- Na2BaS2 (space group I4/mmm): DFT (PBEsol) heat of formation -1.37 eV/atom
- triclinic AlAgP2Se5S (space group P1, no. 1): SevenNet-0+D3(BJ) (machine-learned potential) heat of formation -0.35 eV/atom
- SrCa4Bi2O2 (space group Pmm2): mBEEF heat of formation -1.88 eV/atom
- trigonal Ge2Si (space group P3m1, no. 156): MS0 heat of formation 0.03 eV/atom
- orthorhombic GaInK2H4 (space group Amm2, no. 38): HSE06 hybrid DFT heat of formation -0.21 eV/atom
- tetragonal Mg2RbCsP2 (space group P4mm, no. 99): vdW-DF3-opt1 heat of formation -0.72 eV/atom
- tetragonal gallium nitride (GaN) (space group P4_2/mnm, no. 136): HSE06 hybrid DFT (remark: doubtful: it includes the strain energy of another functional's geometry) heat of formation -0.55 eV/atom [observed: GaN (P63mc): formation enthalpy -100 kJ/mol]
- orthorhombic GaRu3NbTi (space group Amm2, no. 38): r2SCAN meta-GGA heat of formation -0.61 eV/atom
- tetragonal Al2TiInSb4 (space group I-4, no. 82): r2SCAN meta-GGA (remark: doubtful: the run may have ended in a false, metastable or unconverged electronic or spin state) heat of formation -0.15 eV/atom
- rhombohedral BiY2Te (space group R-3m, no. 166): r2SCAN meta-GGA heat of formation -1.37 eV/atom
- CaPbSn2Te4 (space group P2/m): vdW-DF-cx (remark: doubtful: it includes the strain energy of another functional's geometry) heat of formation -0.65 eV/atom
- hexagonal In3Pd2Mg (space group P6/mmm, no. 191): PET-OMat-S (machine-learned potential) heat of formation -0.21 eV/atom
- SnHf2N MAX phase: HSE06 hybrid DFT heat of formation -1.04 eV/atom
- orthorhombic InB4Sb5 (space group Imm2, no. 44): DFT (PBEsol) heat of formation 0.42 eV/atom
- monoclinic Al2Ni2Ba (space group C2/m, no. 12): OFR2 (remark: doubtful: it includes the strain energy of another functional's geometry) heat of formation -0.31 eV/atom
- tetragonal Ga2CuCo (space group I-4m2, no. 119): RPA@r²SCAN heat of formation -0.12 eV/atom
- Cd2GaAl (space group C2/m): DFT (PBEsol) heat of formation 0.07 eV/atom
- hexagonal Ga3NP2 (space group P6_3mc, no. 186): PBEsol+D3(BJ) (remark: doubtful: it includes the strain energy of another functional's geometry) heat of formation -0.20 eV/atom
- Bi2O2Te (space group I4/mmm): HSE06 hybrid DFT heat of formation -0.82 eV/atom
- hexagonal ZrBaSe2 (space group P6_3/mmc, no. 194): SevenNet-l3i5 (machine-learned potential) heat of formation -1.40 eV/atom
- Ag2CuIn (space group Imm2): r2SCAN meta-GGA heat of formation 0.03 eV/atom
- ScBiS (space group P4/nmm): LAK (remark: doubtful: it includes the strain energy of another functional's geometry) heat of formation -0.89 eV/atom
- monoclinic Ga2TeSSe (space group Cc, no. 9): revTPSS (remark: doubtful: it includes the strain energy of another functional's geometry) heat of formation -0.51 eV/atom
- monoclinic PtSr4 (space group P2/m, no. 10): DFT (PBEsol) heat of formation -0.40 eV/atom